Simulation summary

According to DFT-PBE, Ag1 Co1 Zn2 (space group No. 123) has a mean atomic volume of 14.0 Å^3/atom.
According to DFT (r2SCAN), Ge3 Si5 (space group No. 35) (+1.6% uniaxial strain parallel to [010]) has a mean atomic volume of 21.2 Å^3/atom.
At the PBEsol+U level, Ge1 Hf2 O8 Zr1 (space group No. 8) (lattice parameters set to Hf2TiGeO8 values) (remark: doubtful) shows a direction-averaged hole mass m_h (harmonic mean) of 4.535 m0.
At the DFT-PBE level, C4 N2 Nb3 Ta3 (space group No. 6) (+3% uniaxial strain parallel to [001]) shows a d_max from Nb to its first coordination shell of 2.220 angstrom and a mean strain normal to the load axis of -0.861 %.
At the rev-vdW-DF2 level, ReMoS2Se2 (space group R3m) shows a ΔH_f of -0.54 eV per atom.
At the DFT (LDA) level, Mg1 S4 Zn3 (space group No. 156) shows a calculated E_g (direct) of 2.145 eV. Measurements on Zn0.75Mg0.25S (alloy, P63mc) find a band gap of 3.95 eV (film, 300 K, optical transmission).
At the PET-OMAD-S+D3(BJ) (machine-learned potential) level, a 2D sheet of Br1 N1 Sn2 (+0.8% in-plane uniaxial strain perpendicular to the shortest lattice vector) shows a strain-induced change in total energy of 0.250 meV per atom and a σ_2D (uniaxial, tensile positive) of 0.438 N/m.
At the PET-OMAD-S (machine-learned potential) level, Br1 I2 Pb1 Rb1 (space group No. 123) (at a pressure of 2 GPa) shows a mean atomic volume of 41.7 Å^3/atom.
At the DFT-PBE level, Co4 Ge1 Si1 (space group No. 187) shows a N(E) within ~0.2 eV of E_F of 1.008 states/eV per atom.
At the HSE06@PBE level, Ag2PbAsI (space group P3m1) shows a calculated band-gap energy of 0.97 eV.
According to PW91, a 2D sheet of Hf1 Se1 Te1 (both in-plane lattice constants changed by +6%) has a lowest zone-center optical phonon frequency (negative if imaginary) of 63.95 cm-1.
At the DFT-PBEsol level, RbLiTa2O6 (space group R32) (remark: doubtful) shows a direction-averaged hole mass m_h (harmonic mean) of 1.845 m0.
According to DFT (r2SCAN), orthorhombic OsB2 (space group Pmmn) has a ΔH_f of -0.23 eV per atom.
According to SevenNet-l3i5 (machine-learned potential), Ge (space group No. 63) has a G_H of 19.37 GPa, an aggregate Young's modulus Y (VRH) of 50.58 GPa and a relative energy (diamond lattice taken as zero) of 112.4 meV per atom. As measured, Ge (Fd-3m) has a shear modulus of 55.3 GPa and a Young's modulus of 141 GPa (single crystal).
At the PBE+D3(BJ) level, Mo2 S8 V1 W1 (space group No. 25) (-0.75% biaxial strain parallel to (100)) shows a d_max from S to its first coordination shell of 2.404 angstrom and a (100) out-of-plane strain of 0.211 %.
At the PBE+U level, Ba5 Co1 O12 Pb3 (space group No. 8) shows a net magnetic moment μ of 0.14 Bohr magnetons per atom.
According to DFT (r2SCAN), Mg2CdZn3O6 (space group Pmmm) (+0.8% biaxial strain in the (001) plane) has a mean atomic volume of 10.4 Å^3/atom.
According to PET-MAD-S 1.6 (machine-learned potential), elpasolite Cs2KInF6 (space group Fm-3m) has a mean atomic volume of 19.8 Å^3/atom.
According to PBE+D3(BJ), B3 AlSb (+2.4% biaxial strain parallel to (111)) has a mean atomic volume of 30.5 Å^3/atom. Experimentally, unstrained AlSb (F-43m) has a volume of 28.86 Å³/atom (diffraction).
According to DFT-PBE, La2GeSiO7 (space group Cm) has a ΔH_f of -2.85 eV per atom.
At the PW91 level, Al3 Ca3 La1 O12 Ta1 (space group No. 38) (lattice parameters set to Sr3LaTaAl3O12 values) shows a calculated band-gap energy of 0.00 eV.
At the SevenNet-0 (machine-learned potential) level, La2 O6 Pt1 Si1 (space group No. 123) (remark: without LO-TO splitting) shows a maximum zone-center phonon frequency (no LO-TO splitting) of 921 cm-1.
According to DFT-PBE, AuCuSn2 (space group Pmma) has a ΔH_f of -0.09 eV per atom.
At the DFT-PBEsol level, Al1 Ga1 Pt1 (space group No. 166) shows a ΔH_f of -0.73 eV per atom.
At the DFT-PBE level, Mg3 Pb3 S8 Zn2 (space group No. 12) (lattice parameters set to Mg3Cd3Zn2S8 values) shows an average electron effective mass of 0.39 m0.
According to PBE+D3, a 2D sheet of S3 Sb4 Se3 (remark: doubtful) has an E_vac − E_VBM of 5.56 eV.
According to DFT (r2SCAN), Bi1 O6 Pb2 Sc1 (space group No. 225) (remark: doubtful) has a direction-averaged hole mass m_h (harmonic mean) of 1.556 m0.
According to DFT-PBEsol, LiRh2As (space group Fm-3m) (at 12 GPa) has a lowest zone-center optical phonon frequency (negative if imaginary) of 201.6 cm-1.
At the DFT (LDA) level, a 2D sheet of Br1 N1 Zr1 shows a lowest zone-center optical phonon frequency (negative if imaginary) of 41.01 cm-1.
At the DFT (LDA) level, O5 W1 Zr1 (space group No. 38) shows a calculated band-gap energy of 0.00 eV.
According to DFT (r2SCAN), Al1 C2 Ge1 Sc4 (space group No. 187) has a N(E) within ~0.2 eV of E_F of 0.309 states/eV per atom.
According to DFT-PBEsol, wurtzite InAs (remark: doubtful) has a G_H of 24.13 GPa, an aggregate Young's modulus Y (VRH) of 63.25 GPa, an elastic constant C11 of 89.38 GPa, an elastic constant C12 of 45.06 GPa, an elastic constant C13 of 30.56 GPa and an elastic constant C33 of 109.3 GPa. Measurements on InAs (F-43m) find a shear modulus of 29.5 GPa (isotropic average of measured elastic constants) and a Young's modulus of 76 GPa (polycrystal).